Computed values

According to GGA-PBE, InN in F-43m (+3% biaxial strain in the (111) plane, other dimensions held) (remark: without LO-TO splitting) has a maximum zone-center phonon frequency (no LO-TO splitting) of 407 cm-1. Experimentally, InN (F-43m) has a highest zone-centre phonon of 457 cm⁻¹ (film, Raman scattering).
At the PET-OMat-S (machine-learned potential) level, Li4MoO4 in I4/m, #87 shows a bulk modulus B of 74 GPa.
At the AM05 level, Pb2BiNbO6 in Amm2, #38 (in the unit cell of Ba2BiNbO6) shows a theoretical VBM–CBM gap of 1.6 eV.
According to GGA-PBEsol, purple gold (AuAl2) has an electronic density of states near the Fermi level (within about 0.2 eV) of 0.305 states/eV per atom and an average Fermi velocity of 10.90 10⁵ m/s.
At the SevenNet-l3i5 (machine-learned potential) level, BaNiSe2 in R-3m, #166 shows a V/N of 25 A^3/atom.
According to MACE-MPA-0 (machine-learned potential), Al4C2Ge in R3m, #160 (9 GPa) (remark: doubtful: it relaxed to a cell whose proportions differ from the given one's by over 8%) has a V/N of 13 A^3/atom.
According to GGA-PBEsol, manganese telluride in P63/mmc, #194 (-1% (0001) biaxial strain) has a V/N of 21 A^3/atom. As measured, unstrained MnTe (Fm-3m) has a volume of 26.73 Å³/atom (diffraction).
At the HSE06@PBE level, strontium iodide in Pnma, #62 (+0.75% uniaxial deformation along [100]) shows a theoretical VBM–CBM gap of 4.7 eV.